First-principles data

Compound, Symmetry, Case, Functional, Remark, Result, expt.
Sn2Pt3S5Se5, "P3m1, trigonal", -, rev-vdW-DF2, -, electronic density of states near the Fermi level (within about 0.4 eV) 0.147 states/eV per atom, -
BiSb3Te6, "C2/c, monoclinic", -, DFT (PBEsol), -, electronic density of states near the Fermi level (within about 0.4 eV) 0.594 states/eV per atom, -
Nb3AlN2, "P6_3/mmc, hexagonal", -, r2SCAN+rVV10, -, electronic density of states near the Fermi level (within about 0.4 eV) 0.568 states/eV per atom, -
Au8In3Sn, "R3m, rhombohedral", -, optPBE-vdW, -, electronic density of states near the Fermi level (within about 0.4 eV) 0.455 states/eV per atom, -
C14 YOs2, -, -, r2SCAN meta-GGA, -, electronic density of states near the Fermi level (within about 0.4 eV) 0.871 states/eV per atom, -
InSnBi, "Fddd, orthorhombic", -, DFT-LDA, -, electronic density of states near the Fermi level (within about 0.4 eV) 0.497 states/eV per atom, -
La4Zn4Al3In, "Pm, monoclinic", uniaxially strained by -1.5% along [100], HSE06 hybrid DFT, -, electronic density of states near the Fermi level (within about 0.4 eV) 0.439 states/eV per atom; strain energy per atom 1.505 meV atom⁻¹; tension-positive uniaxial stress -1.393 GPa, -
Co5CuTi6, Cmmm, -2% biaxial strain in the (100) plane, r2SCAN meta-GGA, -, electronic density of states near the Fermi level (within about 0.4 eV) 0.699 states/eV per atom; spin polarisation near the Fermi level 45.17 %; largest atomic spin magnetic moment 1.388 μB, -
Ta2Ir12AlGa, "I4/mmm, tetragonal", -, MVS, -, electronic density of states near the Fermi level (within about 0.4 eV) 0.558 states/eV per atom, -
Mo2NbSnS8, "Amm2, orthorhombic", "uniaxial [001] strain of -2.4%, laterally clamped", HSE12, -, electronic density of states near the Fermi level (within about 0.4 eV) 0.199 states/eV per atom, -
CrN (chromium nitride), "I4/mmm, tetragonal", "uniaxial [100] strain of -3%, laterally clamped", TASK, -, electronic density of states near the Fermi level (within about 0.4 eV) 0.286 states/eV per atom; largest atomic spin magnetic moment 2.735 μB, "unstrained CrN (phase not stated): ordered moment 2.4 μB (for Cr, 77 K)"
BaSr2Ag3O6, "C2/m, monoclinic", -, HSE06 hybrid DFT, -, electronic density of states near the Fermi level (within about 0.4 eV) 0.124 states/eV per atom, -
NbCoGe, "Pnma, orthorhombic", -, r2SCAN meta-GGA, -, electronic density of states near the Fermi level (within about 0.4 eV) 0.536 states/eV per atom, -
Y8Se3, "R-3m, rhombohedral", -, r2SCAN meta-GGA, -, electronic density of states near the Fermi level (within about 0.4 eV) 1.037 states/eV per atom, -
Nb2CrMn3Ru6, "C2/m, monoclinic", -, DFT (PBEsol), -, electronic density of states near the Fermi level (within about 0.4 eV) 0.849 states/eV per atom; spin polarisation near the Fermi level 51.97 %; largest atomic spin magnetic moment 3.205 μB, -
KRbCd2Ru2Cl12, "C2, monoclinic", -, r2SCAN meta-GGA, -, electronic density of states near the Fermi level (within about 0.4 eV) 0.440 states/eV per atom; spin polarisation near the Fermi level -95.18 %; largest atomic spin magnetic moment 0.788 μB, -
Cs2KVBr6, "Fm-3m, cubic", FM state, mTASK, "doubtful: the average over energy may be far from the value at the Fermi level itself, and can even change the other way", electronic density of states near the Fermi level (within about 0.4 eV) 0.418 states/eV per atom, -
C18H8N4Te2, "C2/m, monoclinic", -, HSE06+D3(BJ), -, electronic density of states near the Fermi level (within about 0.4 eV) 0.066 states/eV per atom, -
V4MoSi3C8, "P3m1, trigonal", at the lattice parameters of Ta4MoSi3C8, DFT (PBEsol), -, electronic density of states near the Fermi level (within about 0.4 eV) 0.603 states/eV per atom; largest atomic spin magnetic moment 0.494 μB; spin polarisation near the Fermi level 3.39 %, -
perovskite lutetium nickelate, "Pnma, orthorhombic", sheared by +6.75% between the [010] and [100] axes, r2SCAN meta-GGA, -, electronic density of states near the Fermi level (within about 0.4 eV) 0.135 states/eV per atom; spin polarisation near the Fermi level 98.76 %; largest atomic spin magnetic moment 0.986 μB; strain energy per atom 16.25 meV atom⁻¹; shearing stress (τ) 7.560 GPa, "LuNiO3 (Pnma): ordered moment 1.4 μB (for Ni, the larger of two Ni sites' moments, at 2 K, by neutron diffraction, on a powder)"
Cr5B3, "I4/mcm, tetragonal", -, AM05, -, electronic density of states near the Fermi level (within about 0.4 eV) 0.823 states/eV per atom, -
ordered Zr0.75Ti0.25Se, "Fdd2, orthorhombic", "ε_biax = -2.4% in the (100) plane, all other strains zero", DFT (PBEsol), -, electronic density of states near the Fermi level (within about 0.4 eV) 0.425 states/eV per atom; strain energy per atom 22.73 meV atom⁻¹; avg. in-plane stress (+ = tension) -8.520 GPa, -
Ag3Rh3Ir6Al4, Cm, at 2 GPa, HSE06 hybrid DFT, -, electronic density of states near the Fermi level (within about 0.4 eV) 0.575 states/eV per atom, -
Hf6GeAs2, "P-62m, hexagonal", "P-62m chemical order, 42% hetero-pairs", r2SCAN meta-GGA, -, electronic density of states near the Fermi level (within about 0.4 eV) 0.438 states/eV per atom; energy relative to the P-62m ordering with 50% unlike pairs 4.698 meV atom⁻¹, -
Sc6Zr3SO2, "C2/m, monoclinic", sheared by +2.25% between the [001] and [010] axes, HISS+SOC, -, electronic density of states near the Fermi level (within about 0.4 eV) 0.554 states/eV per atom, -
NbW3S2Se6, "P-6m2, hexagonal", -, DFT-LDA, -, electronic density of states near the Fermi level (within about 0.4 eV) 0.208 states/eV per atom, -
Fe2Co7Pt3, Cm, "-3% biaxial strain in the (001) plane, other dimensions held", HSE12s, "doubtful: the run may have ended in a false, metastable or unconverged electronic or spin state", electronic density of states near the Fermi level (within about 0.4 eV) 0.296 states/eV per atom; spin polarisation near the Fermi level -32.73 %; largest atomic spin magnetic moment 3.499 μB, -
InFeIr2, "P4/mmm, tetragonal", "P4/mmm chemical order, 67% hetero-pairs", r2SCAN meta-GGA, -, electronic density of states near the Fermi level (within about 0.4 eV) 0.454 states/eV per atom; spin polarisation near the Fermi level -38.99 %; largest atomic spin magnetic moment 3.362 μB, -
LaMn2Si2N, "Cmmm, orthorhombic", -, TM, -, electronic density of states near the Fermi level (within about 0.4 eV) 0.586 states/eV per atom; largest atomic spin magnetic moment 2.159 μB, -
ordered PtGe0.5Sn0.5, "Pmmn, orthorhombic", -, r2SCAN+SOC, -, electronic density of states near the Fermi level (within about 0.4 eV) 0.377 states/eV per atom, -
SrPdAl2, "P2_1/m, monoclinic", -, DFT (PBEsol), doubtful: it relaxed to a cell whose proportions differ from the given one's by over 8%, "electronic density of states near the Fermi level (within about 0.4 eV) 0.470 states/eV per atom; VRH shear modulus G 34.17 GPa; Young's modulus (Voigt–Reuss–Hill average) 85.38 GPa; max. Γ phonon freq. (computed cell) 325.8 cm-1; Voigt-Reuss-Hill Poisson ratio ν_VRH 0.249; speed of sound (longitudinal, polycrystalline) 4.651 km s⁻¹", -
Mg2Hf2SbAs, "Cmcm, orthorhombic", +1% (001) biaxial strain, optB88-vdW, -, electronic density of states near the Fermi level (within about 0.4 eV) 0.426 states/eV per atom, -